First-principles data

Within PBEsol, GeN [Pnnm] is found to have a G_VRH of 56.78 GPa, a Young's modulus E in the Hill approximation of 135.1 GPa, a Poisson's ratio from the Hill-averaged bulk and shear moduli of 0.190, a polycrystalline P-wave velocity of 5.494 km/s and an isotropic aggregate VS of 3.400 km/s.

Experiment gives Au (Fm-3m) a shear modulus of 28 GPa (hard), a Young's modulus of 78 GPa (isotropic), a longitudinal speed of sound of 3.24 km/s (polycrystal, 295 K) and a Debye temperature of 164 K (calorimetric). Experiment gives Au (fcc, Fm-3m) a Poisson's ratio of 0.42 and a transverse speed of sound of 1190 m/s. Au [Cmcm] was studied in MACE-MPA-0 (machine-learned potential) (remark: doubtful), where its G_VRH equals 23.01 GPa, its Young's modulus E in the Hill approximation equals 65.34 GPa, its Poisson's ratio from the Hill-averaged bulk and shear moduli equals 0.420, its polycrystalline P-wave velocity equals 3.039 km/s, its isotropic aggregate VS equals 1.128 km/s and its θD from the mean sound velocity equals 145.2 K.

La3Ag2NiGa2Sn [Cm] was studied in MACE-MPA-0 (machine-learned potential), where its G_VRH equals 26.98 GPa, its Young's modulus E in the Hill approximation equals 70.22 GPa, its highest zone-center phonon frequency of the computed cell equals 165.4 cm-1, its E − E(Amm2 ordering) equals 0.998 meV atom⁻¹, its Poisson's ratio from the Hill-averaged bulk and shear moduli equals 0.301 and its polycrystalline P-wave velocity equals 3.567 km/s.

Ag2BiGaSe4 [P-1] (P-1 ordering) was studied in PET-MAD-S 1.6 (machine-learned potential), where its G_VRH equals 11.13 GPa, its Young's modulus E in the Hill approximation equals 30.36 GPa, its highest zone-center phonon frequency of the computed cell equals 246.9 cm-1, its E − E(C2/m ordering) equals -78.48 meV atom⁻¹, its Poisson's ratio from the Hill-averaged bulk and shear moduli equals 0.363 and its polycrystalline P-wave velocity equals 2.873 km/s.

Within MACE-MPA-0 (machine-learned potential), BaTiSe3 [Pm-3m] is found to have a G_VRH of 21.14 GPa, a Young's modulus E in the Hill approximation of 55.69 GPa, a C11 of 78.64 GPa, a C12 of 36.93 GPa, a C44 of 21.32 GPa and a Poisson's ratio from the Hill-averaged bulk and shear moduli of 0.317.

Experiment gives WN (phase not stated) a Young's modulus of 390 GPa (single crystal). Within PET-OMAD-S (machine-learned potential), δ-WN [P-6m2] is found to have a G_VRH of 116.8 GPa, a Young's modulus E in the Hill approximation of 316.4 GPa, an E − E(Pnma) of 97.06 meV atom⁻¹, a Poisson's ratio from the Hill-averaged bulk and shear moduli of 0.354, a polycrystalline P-wave velocity of 5.636 km/s and an isotropic aggregate VS of 2.681 km/s.

RaSr2Hg6As6 [P-31m] was studied in PET-MAD-S 1.6 (machine-learned potential), where its G_VRH equals 17.18 GPa, its Young's modulus E in the Hill approximation equals 45.75 GPa, its C11 equals 87.44 GPa, its C12 equals 31.17 GPa, its C13 equals 29.33 GPa and its C33 equals 59.84 GPa.

Within PET-OMat-S (machine-learned potential), SrCdGeSe4 [Ama2] is found to have a G_VRH of 14.04 GPa, a Young's modulus E in the Hill approximation of 36.15 GPa, a Poisson's ratio from the Hill-averaged bulk and shear moduli of 0.288, a polycrystalline P-wave velocity of 3.139 km/s, an isotropic aggregate VS of 1.714 km/s and a θD from the mean sound velocity of 184.8 K.

Within PET-MAD-S 1.6 (machine-learned potential), Mg4Zn3CdSe8 [C2] is found to have a G_VRH of 21.13 GPa, a Young's modulus E in the Hill approximation of 55.86 GPa, a Poisson's ratio from the Hill-averaged bulk and shear moduli of 0.322, a polycrystalline P-wave velocity of 4.340 km/s, an isotropic aggregate VS of 2.224 km/s and a θD from the mean sound velocity of 252.9 K.

CsGdTe2 [P63/mmc] was studied in MACE-MPA-0 (machine-learned potential), where its G_VRH equals 14.77 GPa, its Young's modulus E in the Hill approximation equals 37.14 GPa, its C11 equals 41.26 GPa, its C12 equals 14.20 GPa, its C13 equals 16.99 GPa and its C33 equals 53.51 GPa.

Within MACE-MPA-0 (machine-learned potential), BaPb3O4 [P-62c] is found to have a G_VRH of 12.68 GPa, a Young's modulus E in the Hill approximation of 32.02 GPa, a C11 of 29.77 GPa, a C12 of 15.73 GPa, a C13 of 10.65 GPa and a C33 of 82.76 GPa.

Ge3SeTe2 [P3m1] was studied in PET-OMAD-S (machine-learned potential), where its G_VRH equals 25.39 GPa, its Young's modulus E in the Hill approximation equals 63.16 GPa, its C11 equals 91.29 GPa, its C12 equals 24.29 GPa, its C13 equals 28.80 GPa and its C33 equals 44.12 GPa.

Mn3Si [Fm-3m] was studied in MACE-MPA-0 (machine-learned potential), where its G_VRH equals 86.93 GPa, its Young's modulus E in the Hill approximation equals 220.9 GPa, its C11 equals 228.9 GPa, its C12 equals 126.5 GPa, its C44 equals 123.9 GPa and its Poisson's ratio from the Hill-averaged bulk and shear moduli equals 0.271.

Au5Cu3 [I4mm] was studied in EAM (force field), where its G_VRH equals 32.72 GPa, its Young's modulus E in the Hill approximation equals 91.35 GPa, its C11 equals 181.2 GPa, its C12 equals 126.4 GPa, its C13 equals 138.2 GPa and its C33 equals 152.7 GPa.

Ba4Sn2Sb5 [P2/m] was studied in PET-OMat-S (machine-learned potential), where its G_VRH equals 13.03 GPa, its Young's modulus E in the Hill approximation equals 34.42 GPa, its Poisson's ratio from the Hill-averaged bulk and shear moduli equals 0.320, its polycrystalline P-wave velocity equals 2.930 km/s, its isotropic aggregate VS equals 1.507 km/s and its θD from the mean sound velocity equals 151.2 K.

V6NO [R-3] was studied in PET-OMat-S (machine-learned potential) (remark: doubtful: the cell is unstable against strain in DFT), where its G_VRH equals 51.48 GPa, its Young's modulus E in the Hill approximation equals 124.1 GPa, its C11 equals 150.0 GPa, its C12 equals 47.67 GPa, its C13 equals 23.16 GPa and its C33 equals 146.7 GPa.